First-principles data

| crystal | symmetry | system | method | remark | result | lab value |
|---|---|---|---|---|---|---|
| Eu2 H6 Ru1 | No. 225 | - | PBEsol+SOC | - | largest spin moment on one atom 6.549 μB; largest orbital moment on one atom, in size 0.300 μB | - |
| Gd1 O2 Rb1 | No. 166 | (11-20) slab, film thickness 5.3 Å | r²SCAN | - | largest spin moment on one atom 6.920 μB | - |
| RbHS (rubidium hydrosulfide) | No. 160 | neutral Rb vacancy (V_Rb), periodic cell with 36 atoms | HSE06 | - | largest spin moment on one atom 0.032 μB | - |
| KFeFCl2 | P4/mmm | - | PBEsol | - | largest spin moment on one atom 3.260 μB | - |
| CrOCl (chromium(III) oxychloride) | No. 59 | sheet, 1 monolayer | r2SCAN+rVV10 | - | largest spin moment on one atom 2.910 μB | - |
| Al3 Np1 | No. 221 | - | r²SCAN | - | largest spin moment on one atom 3.727 μB | ordered moment 1.3 μB (polycrystal, for Np, neutron diffraction and 237Np Mössbauer spectroscopy) |
| K₂UF₆ (potassium hexafluorouranate(IV)) | No. 189 | (10-10) slab, film thickness 22.7 Å | PBEsol | - | largest spin moment on one atom 1.671 μB | - |
| Bi1 Br1 Mn1 S2 | No. 12 | (100) slab, film thickness 12.5 Å | r2SCAN+rVV10 | not the ground state | largest spin moment on one atom 4.514 μB | - |